DFT results

According to HISS, Re substituting for Mg in Mg2PN3 (space group Cmc21) (1 in 16) has a calculated max. energy gap near E_F of 2.836 eV, a calculated E_gap (HOMO-LUMO) of 2.836 eV and a total spin moment per cell of 3 μ_B. As measured, undoped Mg2PN3 (Cmc21) has a band gap of 5.3 eV (powder, N K-edge X-ray emission and absorption spectroscopy).
According to HSE06, an In atom occupying a Zn lattice site (In_{Zn}) in MgHg2Zn2Se5 (space group I-4m2) (1 in 10) has a calculated max. energy gap near E_F of 1.173 eV and a calculated E_gap (HOMO-LUMO) of 0.000 eV.
At the HISS level, a Ca atom occupying a Sr lattice site (Ca_{Sr}) in α-SrTa2O6 (1 in 4) shows a calculated max. energy gap near E_F of 5.693 eV and a calculated E_gap (HOMO-LUMO) of 5.693 eV. Experiment gives undoped SrTa2O6 (Pnma) a band gap of 4.4 eV (powder, diffuse-reflection absorption spectroscopy).
At the ωB97X level, a neutral vacant O site (Va_{O}) (site 3 of 4) in CdZn6O7 (space group Imm2) (28-atom cell) shows a calculated max. energy gap near E_F of 6.564 eV and a calculated E_gap (HOMO-LUMO) of 6.564 eV.
According to GAM, Nb8FeCo7Si8 (space group Fmm2) (close pair) has a calculated max. energy gap near E_F of 0.684 eV and a calculated E_gap (HOMO-LUMO) of 0.000 eV.
According to TASK, a Zn atom occupying a Bi lattice site (Zn_{Bi}) (3-fold site) in CaBi2TiO6 (space group R3) (1 in 6) has a calculated max. energy gap near E_F of 2.903 eV and a calculated E_gap (HOMO-LUMO) of 0.291 eV.
According to HSE06, a neutral vacant O site (Va_{O}) (site 1 of 3) in K2TaNbO6 (space group Imm2) (30-atom cell) (remark: doubtful: the moment doesn't fit the electron count, so bands are partly filled on this k-mesh) has a calculated max. energy gap near E_F of 2.864 eV, a calculated E_gap (HOMO-LUMO) of 0.000 eV, a total spin moment per cell of 1.75 μ_B and a highest spin magnetic moment among all atomic sites of 0.191 μ_B. In experiments on undoped KTa0.5Nb0.5O3 (alloy), the band gap is 3.6 eV.
At the HSE06 level, BaCuAs (space group P213) shows a calculated max. energy gap near E_F of 1.443 eV and a calculated E_gap (HOMO-LUMO) of 1.443 eV.
At the HLE17 level, an As atom occupying a N lattice site (As_{N}) (site 1 of 3) in Y2Sc3InN6 (space group C2) (1 in 18) shows a calculated max. energy gap near E_F of 0.888 eV and a calculated E_gap (HOMO-LUMO) of 0.888 eV.
At the HSE12 level, CuPS3 (space group P42/mnm) shows a calculated max. energy gap near E_F of 2.730 eV and a calculated E_gap (HOMO-LUMO) of 2.730 eV. In the lab, CuPS3 (P42/mnm) shows a band gap of 2.2 eV (298 K, UV-vis diffuse reflectance).
According to PBEsol, a Re atom occupying a Ti lattice site (Re_{Ti}) in TiO2-II (1 in 8) (remark: doubtful) has a calculated max. energy gap near E_F of 1.670 eV. Measurements on TiO2 (Pbcn) find a band gap of 3.18 eV (powder, nanostructure, valence-loss EELS and UV-VIS diffuse reflectance).
According to r2SCAN0, BaLaNO (space group Pca21) has a calculated max. energy gap near E_F of 2.879 eV and a calculated E_gap (HOMO-LUMO) of 2.879 eV.